Calculated properties

Task: estimate the r2SCAN result for cubic FeRh2In in Fm-3m.
Answer: calculated energy band gap 0.00 eV

Q: What does r²SCAN+D3(BJ) give for orthorhombic diphosphorus trisulfide in Pnma (remark: doubtful)?
A: The R(589 nm) is 42.13 %, the real part of the complex refractive index at 589 nm is 4.449 and the extinction coefficient at 589 nm is 1.030.

Q: What does r2SCAN give for cubic lithium orthotantalate in I-43m?
A: The calculated smallest direct gap is 5.026 eV.
Experiment gives Li3TaO4 (alloy, Fm-3m) a smallest direct gap of 4.95 eV (diffuse reflectance).

Task: estimate the r2SCAN result for monoclinic Sr3Ga2As4 in C2/c.
Answer: volume per atom 27.1 Å3/atom